Calculated properties

According to MACE-MPA-0 (machine-learned potential), Co₂Pd₃Pt₃ (Fmmm, orthorhombic) (remark: not the ground state) has a volume per atom of 14.6 Å3/atom.
At the DFT (LDA) level, C₆H₁₈SSi₂ (C2/c, monoclinic) (P = 6 GPa) shows a calculated minimum vertical band gap of 4.894 eV.
At the DFT-r2SCAN level, CuPtO₃ (Cmmm, orthorhombic) shows a cell parameter a of 7.000 Å, a lattice parameter b of 9.894 Å, a c lattice constant of 3.136 Å, a mass density of 9.378 g/cm^3 and a ⟨d_NN⟩ of 1.960 Å.
According to DFT-PBEsol, magnesium metasilicate (P2₁/c, monoclinic) (+3% equibiaxial strain in (100), other strain components zero) has a calculated bandgap energy of 4.56 eV. Experiment gives unstrained MgSiO3 (enstatite, Pbca) a band gap of 8.8 eV (300 K, normal-incidence specular reflectance).
At the DFT (LDA) level, C₅FeSe₅ (C2/c, monoclinic) (+2% (100) biaxial strain) shows a calculated minimum vertical band gap of 1.687 eV.
According to DFT (LDA), Ba₈Cu₃Au₃Zn₂ (P1, triclinic) has a density of states within about 0.4 eV of the Fermi energy of 0.673 states/eV per atom.
At the DFT-r2SCAN level, HgMg2S2Se (R3m) shows an E_f of -1.14 eV/atom.
At the DFT-PBEsol level, BeAs2 (C2/c) (remark: doubtful: the gap is so narrow that the bands may be inverted) shows a m_e* of 0.13 mₑ.
At the DFT-r2SCAN level, MoRuIrO₆ (P3̄m1, trigonal) (P = 4 GPa) shows a density of states within about 0.4 eV of the Fermi energy of 0.263 states/eV per atom, a spin polarisation of the electronic states near the Fermi level of -7.76 % and a largest local spin magnetic moment μ_spin of 1.774 μ_B.
At the DFT-r2SCAN level, BaAgCuAs₂ (P4/nmm, tetragonal) shows an E_f of -0.61 eV/atom.
At the rMS-RPBEl level, Mo₂ZrSe₅Te (P3m1, trigonal) (remark: doubtful: it includes the strain energy of another functional's geometry) shows an E_f of -0.54 eV/atom.
At the DFT-r2SCAN level, Bi2O2Se (I4/mmm) shows a m_e* of 0.19 mₑ. In experiments on it, the electron mass is 0.14 m_e (body-centred tetragonal, single crystal, in the basal plane, 10 K, ARPES).
At the DFT-PBEsol level, SrMg3Ge8O20 (Pm) shows an E_f of -2.06 eV/atom.
At the DFT-PBEsol level, titanium monoselenide (Pnma, orthorhombic) (-1.2% (001) biaxial strain) shows a volume per atom of 16.6 Å3/atom. In the lab, unstrained TiSe (Pnma) shows a volume of 17.56 Å³/atom (diffraction).
At the DFT-PBEsol level, Rb₃NaAg₂Bi₂ (Pm, monoclinic) shows a volume per atom of 35.6 Å3/atom.
According to MACE-MPA-0 (machine-learned potential), Ge₇S₂Se₂Te₃ (R3̄m, rhombohedral) has a bulk modulus K of 58 GPa.
According to r2SCAN+D3(BJ), C4Cl3CoO4Ge (R3) (at 0.5 GPa) has a m_e* of 2.33 mₑ.
According to DFT-r2SCAN, Mg2Hg3Te5 (I-4m2) (+1.6% biaxial strain in the (001) plane) has a m_e* of 0.07 mₑ.
At the B3LYP level, LiScO2 (R-3m) (remark: doubtful: the cell is unstable against strain in DFT) shows a second-order elastic constant C11 of 229.4 GPa, a second-order elastic constant C12 of 63.62 GPa, a second-order elastic constant C13 of 44.47 GPa, a second-order elastic constant C33 of 299.7 GPa and a second-order elastic constant C44 of -8.65 GPa.
At the DFT-HSE06 level, Mg₂Zn₃S₂Se₃ (Imm2, orthorhombic) (+2% (010) biaxial strain) shows a cell parameter a of 4.090 Å, a lattice parameter b of 3.962 Å, a c lattice constant of 29.11 Å, a mass density of 3.842 g/cm^3, a ⟨d_NN⟩ of 2.463 Å and a shortest Mg nearest-neighbour distance of 2.465 Å.
At the MS-B86bl level, Ta₄InC₂As (P6̄m2, hexagonal) shows an E_f of -0.49 eV/atom.
According to DFT-r2SCAN, Pt₂NiAg₃ (C2/m, monoclinic) has a density of states within about 0.2 eV of the Fermi energy of 0.571 states/eV per atom.
At the WC level, Ca₃Hg₃As₂Sb (P6̄2m, hexagonal) (remark: doubtful) shows a density of states within about 0.2 eV of the Fermi energy of 0.294 states/eV per atom.
At the PBEsol+DMFT level, GdMnSi (P4/nmm) (+0.5% biaxial strain in the (100) plane) shows a largest paramagnetic-state d-shell local moment at long times of 1.948 μ_B and a maximum equal-time d-shell moment of 2.625 μ_B.